Calculated properties

| crystal | space group | case | observed | method | remark | result |
|---|---|---|---|---|---|---|
| CsLiTlBi | R3m | - | - | MGGAC | - | hole mass (harmonic mean over directions) 0.429 m_e |
| Mg5Hg3 | Cmmm, No. 65 | - | - | MACE-MPA-0 (machine-learned potential) | - | lowest optical phonon at the zone centre (negative if imaginary) 25.92 cm⁻¹ |
| C6H14N4O4S2 | P-1, No. 2 | - | - | r²SCAN+D3(BJ)-ATM | - | energy of formation -0.4 eV/atom |
| TiGeO4 | Cmmm, No. 65 | at the lattice parameters of ZrGeO4 | - | PBEsol | doubtful | mean electronic relative permittivity 6.674; long-wavelength refractive index (mean over directions) 2.583 |
| rock-salt BaS | - | ε_biax = +1.6% in the (111) plane | unstrained BaS (Fm-3m): refractive index 2.075 (extrapolated to infinite wavelength) | G0W0+BSE | - | refractive index at 589 nm with excitons 2.245 |
| β-tin Si | I41/amd, No. 141 | - | Si (Fd-3m): volume 20.02 Å³/atom (298 K, diffraction) | HSE06 | - | volume 15 Å³/atom |
| TaIrCu4 | F-43m, No. 216 | - | - | AM05 | - | energy of formation -0.2 eV/atom |
| V2GaC MAX phase | - | ε_biax = +2% in the (0001) plane | - | r2SCAN | - | density of states within about 0.2 eV of the Fermi level 0.568 states/eV per atom; energy relative to the unstrained cell 9.200 meV/atom; mean in-plane stress, positive in tension 6.224 GPa |